Calculated properties

1. V3(PO4)2 (space group Cmce): r2SCAN+U V/N 10.3 Å³/atom
2. Y3S5 (space group P21/c): r2SCAN+rVV10 V/N 21.4 Å³/atom
3. Mg2Ta2O5 (space group C2/m): r2SCAN V/N 10.7 Å³/atom
4. LiLu(NO3)4 (space group P1): HSE06 V/N 22.1 Å³/atom
5. MgNi5As4 (space group I4/mmm): r2SCAN+rVV10 V/N 14.4 Å³/atom
6. MnAl2VS5 (space group P2/m): r2SCAN V/N 19.8 Å³/atom
7. PtTi2Te4 (space group P2/m): r2SCAN+rVV10 V/N 26.3 Å³/atom
8. VO2(M1) (space group P21/c): r2SCAN+U V/N 9.8 Å³/atom [observed: volume 9.79 Å³/atom (diffraction)]
9. Ag3RuCl6 (space group R3): r2SCAN+rVV10 V/N 21.8 Å³/atom
10. MgAuInSe2 (space group P21/m): r2SCAN+rVV10 V/N 23.1 Å³/atom
11. CaIr5Si3 (space group P21/m): r2SCAN V/N 15.2 Å³/atom
12. Ba3Mn4Zn4As4Te5 (space group I-4m2): r2SCAN+rVV10 V/N 27.4 Å³/atom